First-principles data

According to DFT (PBEsol), Hg2ZnSeTe2 (Imm2) (at 3 GPa) has an average volume per atom of 29 Å³/atom.
At the HISS level, La<sub>3</sub>MnSb (P4mm) shows an average volume per atom of 29 Å³/atom.
According to SevenNet-0 (machine-learned potential), Co2Fe (C2/c) (+2.4% uniaxial strain along [010]) has an average volume per atom of 11 Å³/atom.
According to r2SCAN meta-GGA, C11b Cr<sub>2</sub>Al (I4/mmm) (ε<sub>biax</sub> = -0.8% in the (110) plane) has an average volume per atom of 12 Å³/atom.
According to PET-OMat-S (machine-learned potential), Ti<sub>2</sub>Nb<sub>4</sub>CN<sub>5</sub> (P3m1) has an average volume per atom of 11 Å³/atom.
According to r2SCAN meta-GGA, Nb<sub>2</sub>CrCN<sub>2</sub> (Pm) has an average volume per atom of 10 Å³/atom.
According to DFT (PBEsol), ordered Cd<sub>0.5</sub>Hg<sub>0.5</sub>S (Pmc2<sub>1</sub>) has an average volume per atom of 25 Å³/atom.
When SrCO3 (Pnma) is measured, the volume is 12.95 Å³/atom (diffraction). At the r2SCAN meta-GGA level, SrCO<sub>3</sub> (Ama2) shows an average volume per atom of 14 Å³/atom.
At the DFT (PBEsol) level, Ba<sub>2</sub>LaVO<sub>6</sub> (Fm-3m) shows an average volume per atom of 15 Å³/atom.
According to HSE06 hybrid DFT, Mg<sub>3</sub>CuAg<sub>2</sub> (P4/mmm) has an average volume per atom of 18 Å³/atom.
According to DFT (PBEsol), La2MnZnN (P4/mmm) has an average volume per atom of 20 Å³/atom.
According to r2SCAN meta-GGA, In<sub>2</sub>AlNAs<sub>2</sub> (P3m1) has an average volume per atom of 22 Å³/atom.
In experiments on MoCl3 (C2/c), the volume is 22.32 Å³/atom (diffraction). According to MACE-MPA-0 (machine-learned potential), MoCl<sub>3</sub> (R-3c) has an average volume per atom of 23 Å³/atom.
According to rSCAN, In<sub>2</sub>AlNSb<sub>2</sub> (P3m1) has an average volume per atom of 26 Å³/atom.
At the DFT-LDA level, Na<sub>2</sub>AuCuSe<sub>2</sub> (C2/m) shows an average volume per atom of 24 Å³/atom.
According to HSE06 hybrid DFT, Ba<sub>3</sub>Al<sub>2</sub>MoO<sub>9</sub> (P-3m1) (under 4 GPa pressure) has an average volume per atom of 12 Å³/atom.
At the DFT (PBEsol) level, TaNbAsSb (Imm2) shows an average volume per atom of 19 Å³/atom.
According to r²SCAN+rVV10, Cr3N2 (R-3m) (-2.4% uniaxial strain along [1-100]) has an average volume per atom of 9 Å³/atom.
According to rev-vdW-DF2, Pb<sub>3</sub>CdSe<sub>2</sub>Te<sub>2</sub> (R-3m) has an average volume per atom of 31 Å³/atom.
According to DFT-LDA, Al2PSb (R3m) has an average volume per atom of 24 Å³/atom.
According to BEEF-vdW, InGaS3 (Cmc21) has an average volume per atom of 24 Å³/atom.
Experimentally, unstrained Mg3BN3 (P63/mmc) has a volume of 12.46 Å³/atom (diffraction). At the DFT-LDA level, Mg<sub>3</sub>BN<sub>3</sub> (P4/mmm) (ε<sub>biax</sub> = +3% in the (001) plane) shows an average volume per atom of 11 Å³/atom.
According to LAK, Ti<sub>2</sub>TaBi (P4/mmm) has an average volume per atom of 20 Å³/atom.
At the optB88-vdW level, NbW<sub>3</sub> (P4<sub>2</sub>/mmc) shows an average volume per atom of 17 Å³/atom.
According to r2SCAN meta-GGA, ordered Cs<sub>0.5</sub>Rb<sub>0.5</sub>KZnO<sub>2</sub> (Amm2) has an average volume per atom of 23 Å³/atom.
According to HSE06 hybrid DFT, VTaP<sub>2</sub> (Pmc2<sub>1</sub>) has an average volume per atom of 15 Å³/atom.
As measured, BaAu (Pnma) has a volume of 32.83 Å³/atom (diffraction). At the DFT (PBEsol) level, BaAu (P6<sub>3</sub>/mmc) shows an average volume per atom of 39 Å³/atom.
According to r²SCAN+D3(BJ), Na<sub>2</sub>LiN<sub>9</sub> (C2/m) has an average volume per atom of 13 Å³/atom.
At the HSE06 hybrid DFT level, Zr<sub>2</sub>AlC (C2/m) shows an average volume per atom of 17 Å³/atom.
Experiment gives unstrained LiNbO2 (P63/mmc) a volume of 9.66 Å³/atom (diffraction). According to DFT (PBEsol), LiNbO<sub>2</sub> (P6<sub>3</sub>/mmc) (+2% strain applied along the [11-20] axis) has an average volume per atom of 10 Å³/atom.
According to GFN1-xTB (tight binding), Al<sub>4</sub>NPAs<sub>2</sub> (P-42m) (ε<sub>biax</sub> = +1% in the (001) plane) has an average volume per atom of 19 Å³/atom.
According to MS-PBEl, BaFeRhP<sub>2</sub> (I-4m2) has an average volume per atom of 19 Å³/atom.